In experiments on Cs2HfI6 (Fm-3m), a = 11.609 Å (diffraction). vacancy-ordered double perovskite cesium hafnium iodide was studied in r2SCAN, where its theoretical density equals 4.878 g/cm^3, its avg. NN distance r<sub>NN</sub> equals 3.143 angstrom, its a equals 11.80 angstrom and its ⟨d⟩ from the Hf site to its 6 NNs equals 2.848 angstrom.

Within PBEsol, Ca<sub>2</sub>Pb (dicalcium plumbide) (Fm-3m, no. 225) is found to have a theoretical density of 4.471 g/cm^3, an avg. NN distance r<sub>NN</sub> of 3.260 angstrom, an a of 7.530 angstrom and a ⟨d⟩ from the Ca site to its 4 NNs of 3.260 angstrom.

In the lab, AlAs (F-43m) shows a density of 3.76 g/cm³ (zincblende) and a = 5.66 Å (298 K). Within PBEsol, zinc-blende AlAs (F-43m) is found to have a theoretical density of 3.684 g/cm^3, an avg. NN distance r<sub>NN</sub> of 2.462 angstrom, an a of 5.685 angstrom and an average distance d<sub>avg</sub> from As to the 4 nearest atoms of 2.462 angstrom.

Within PBEsol, Ta<sub>2</sub>TiN<sub>3</sub> (P-6m2, no. 187) is found to have a theoretical density of 12.16 g/cm^3, an avg. NN distance r<sub>NN</sub> of 2.181 angstrom, an a of 2.911 angstrom, a c-axis length of 8.406 angstrom and a ⟨d⟩ from the Ta site to its 6 NNs of 2.197 angstrom.

Within PBEsol, Al<sub>2</sub>InP<sub>2</sub>As (I-4m2, no. 119) is found to have a theoretical density of 3.709 g/cm^3, an avg. NN distance r<sub>NN</sub> of 2.422 angstrom, an a of 4.011 angstrom, a c-axis length of 17.01 angstrom and a ⟨d⟩ from the In site to its 4 NNs of 2.529 angstrom.

Within PBEsol, Al2PSb (R-3m) is found to have a theoretical density of 4.449 g/cm^3, an avg. NN distance r<sub>NN</sub> of 2.611 angstrom, an a of 3.669 angstrom, a c-axis length of 19.85 angstrom and a ⟨d⟩ from the Al site to its 6 NNs of 2.697 angstrom.

Within PBEsol, Nb<sub>2</sub>TiCN<sub>2</sub> (P-6m2, no. 187) is found to have a theoretical density of 7.211 g/cm^3, an avg. NN distance r<sub>NN</sub> of 2.187 angstrom, an a of 2.950 angstrom, a c-axis length of 8.364 angstrom and a ⟨d⟩ from the Ti site to its 6 NNs of 2.158 angstrom.

Cd<sub>4</sub>SeTe<sub>3</sub> (P-4m2, no. 115) was studied in PBEsol, where its theoretical density equals 5.795 g/cm^3, its avg. NN distance r<sub>NN</sub> equals 2.753 angstrom, its a equals 4.530 angstrom and its ⟨d⟩ from the Cd site to its 4 NNs equals 2.769 angstrom.

NiRu (P4/mmm, no. 123) was studied in PBEsol, where its theoretical density equals 11.12 g/cm^3, its avg. NN distance r<sub>NN</sub> equals 2.564 angstrom, its a equals 2.565 angstrom, its c-axis length equals 3.626 angstrom and its ⟨d⟩ from the Ni site to its 12 NNs equals 2.564 angstrom.

Measurements on K3Bi (Fm-3m) find a = 8.805 Å (powder X-ray diffraction). Measurements on K3Bi (P63/mmc) find a density of 2.98 g/cm³. Within PBEsol, cubic K3Bi (Fm-3m) is found to have a theoretical density of 3.467 g/cm^3, an avg. NN distance r<sub>NN</sub> of 3.702 angstrom, an a of 8.551 angstrom and a ⟨d⟩ from the Bi site to its 8 NNs of 3.702 angstrom.

Measurements on CdS (P63mc) find a density of 4.82 g/cm³ (hexagonal, 298 K) and a = 4.13, c = 6.69 Å (wurtzite). greenockite (cadmium sulfide) was studied in PBEsol, where its theoretical density equals 4.833 g/cm^3, its avg. NN distance r<sub>NN</sub> equals 2.525 angstrom, its a equals 4.130 angstrom, its c-axis length equals 6.722 angstrom and its ⟨d⟩ from the Cd site to its 4 NNs equals 2.526 angstrom.

In experiments on TiAl (γ, P4/mmm), the density is 3.7 g/cm³. Within PBEsol, L10 titanium aluminide is found to have a theoretical density of 3.942 g/cm^3, an avg. NN distance r<sub>NN</sub> of 2.794 angstrom, an average distance d<sub>avg</sub> from Al to the 12 nearest atoms of 2.815 angstrom and an average distance d<sub>avg</sub> from Ti to the 12 nearest atoms of 2.815 angstrom.

Within PBEsol, Mo<sub>6</sub>SiGe (Pm-3, no. 200) is found to have a theoretical density of 9.612 g/cm^3, an avg. NN distance r<sub>NN</sub> of 2.503 angstrom, an a of 4.889 angstrom, an average distance d<sub>avg</sub> from Si to the 12 nearest atoms of 2.729 angstrom and an average distance d<sub>avg</sub> from Ge to the 12 nearest atoms of 2.737 angstrom.

Measurements on Rb2ZrCl6 (Fm-3m) find a density of 2.94 g/cm³ (298 K) and a = 10.2 Å (K2PtCl6 type (J1_1)). Within r2SCAN, vacancy-ordered double perovskite rubidium hexachlorozirconate (Fm-3m, no. 225) is found to have a theoretical density of 2.979 g/cm^3, an avg. NN distance r<sub>NN</sub> of 2.723 angstrom, an a of 10.19 angstrom and a ⟨d⟩ from the Zr site to its 6 NNs of 2.471 angstrom.

Within PBEsol, CaSr<sub>3</sub>F<sub>8</sub> (Pm-3m, no. 221) is found to have a theoretical density of 4.112 g/cm^3, an avg. NN distance r<sub>NN</sub> of 2.421 angstrom, an a of 5.685 angstrom, an average distance d<sub>avg</sub> from Ca to the 8 nearest atoms of 2.401 angstrom and an average distance d<sub>avg</sub> from Sr to the 8 nearest atoms of 2.482 angstrom.

Pd2Ag3 (P-3m1) was studied in PBEsol, where its theoretical density equals 10.01 g/cm^3, its avg. NN distance r<sub>NN</sub> equals 2.649 angstrom, its a equals 4.377 angstrom, its c-axis length equals 5.365 angstrom and its Ag-site bond distance averaged over the first neighbor shell equals 2.857 angstrom.

In the lab, HgGa2Te4 (I-4) shows a density of 6.42 g/cm³ (direct experimental density, not x-ray) and a = 6.025 Å (tetragonal defect chalcopyrite type). Within PBEsol, defect chalcopyrite mercury gallium telluride is found to have a theoretical density of 6.440 g/cm^3, an avg. NN distance r<sub>NN</sub> of 2.661 angstrom, an a of 6.095 angstrom, a c-axis length of 11.80 angstrom and a ⟨d⟩ from the Ga site to its 4 NNs of 2.640 angstrom.

In experiments on CdH2O2 (P-3m1), the density is 4.81 g/cm³ (C6) and a = 3.48, c = 4.67 Å (CdI2 type). CdH2O2 (P-3m1) was studied in r2SCAN+D3(BJ), where its theoretical density equals 4.987 g/cm^3, its avg. NN distance r<sub>NN</sub> equals 1.236 angstrom, its a equals 3.512 angstrom, its c-axis length equals 4.565 angstrom and its ⟨d⟩ from the Cd site to its 6 NNs equals 2.312 angstrom.

In experiments on unstrained SrO (rock salt, Fm-3m), the density is 5.009 g/cm³ (polycrystal). Within PBEsol, rock-salt strontium oxide (Fm-3m, no. 225) (-1% biaxial strain parallel to (001)) is found to have a theoretical density of 5.194 g/cm^3, an avg. NN distance r<sub>NN</sub> of 2.536 angstrom, a min. Sr–1NN distance of 2.536 angstrom, a maximum first-shell bond length around strontium of 2.575 angstrom and a lattice strain Δd/d<sub>0</sub> of the (001) planes of 0.546 %.

Within PBEsol, Sc<sub>3</sub>HfB<sub>8</sub> (P6/mmm, no. 191) is found to have a theoretical density of 5.642 g/cm^3, an avg. NN distance r<sub>NN</sub> of 2.038 angstrom, an a of 6.259 angstrom, a c-axis length of 3.469 angstrom, an average distance d<sub>avg</sub> from Hf to the 12 nearest atoms of 2.502 angstrom and an average distance d<sub>avg</sub> from Sc to the 12 nearest atoms of 2.505 angstrom.

ZnCd3S4 (P-43m) was studied in PBEsol, where its theoretical density equals 4.731 g/cm^3, its avg. NN distance r<sub>NN</sub> equals 2.408 angstrom, its a equals 5.712 angstrom, its average distance d<sub>avg</sub> from Zn to the 4 nearest atoms equals 2.341 angstrom and its average distance d<sub>avg</sub> from Cd to the 4 nearest atoms equals 2.520 angstrom.

As measured, AlCu2Zr (Fm-3m) has a = 6.215 Å (Cu2MnAl type). Heusler AlCu<sub>2</sub>Zr was studied in PBEsol, where its theoretical density equals 6.917 g/cm^3, its avg. NN distance r<sub>NN</sub> equals 2.674 angstrom, its a equals 6.176 angstrom and its ⟨d⟩ from the Al site to its 8 NNs equals 2.674 angstrom.

When Ru2LuSi2 (I4/mmm) is measured, a = 4.136, c = 9.417 Å. Ru<sub>2</sub>LuSi<sub>2</sub> (I4/mmm, no. 139) was studied in PBEsol, where its theoretical density equals 9.057 g/cm^3, its avg. NN distance r<sub>NN</sub> equals 2.503 angstrom, its a equals 4.112 angstrom, its c-axis length equals 9.395 angstrom and its ⟨d⟩ from the Lu site to its 18 NNs equals 3.175 angstrom.

AgPdAuIn (P3m1, no. 156) was studied in PBEsol, where its theoretical density equals 10.90 g/cm^3, its avg. NN distance r<sub>NN</sub> equals 2.693 angstrom, its a equals 4.116 angstrom, its c-axis length equals 5.460 angstrom and its ⟨d⟩ from the Ag site to its 6 NNs equals 2.739 angstrom.